DFT results

According to HSE, rutile TiO2 (+1.5% strain along the [001] axis, no transverse cell relaxation) (remark: doubtful: it includes the strain energy of another functional's geometry) has a ΔE vs. the undeformed cell of 3.519 meV per atom.

At the PBE+D4 level, BiSe (bismuth selenide) (F-43m) shows a computed band-gap energy of 0.00 eV.

In experiments on unstrained La2O3 (Ia-3), the volume is 18.62 Å³/atom (diffraction). According to GGA-PBEsol, hexagonal La2O3 (-3% isotropic strain within the (0001) plane) has a V/N of 15.6 Å³ per atom.

At the HSE06@PBE level, NaAg2PS4 (I-42m) (-3.6% [001] uniaxial strain) shows a computed minimum direct band gap of 3.217 eV.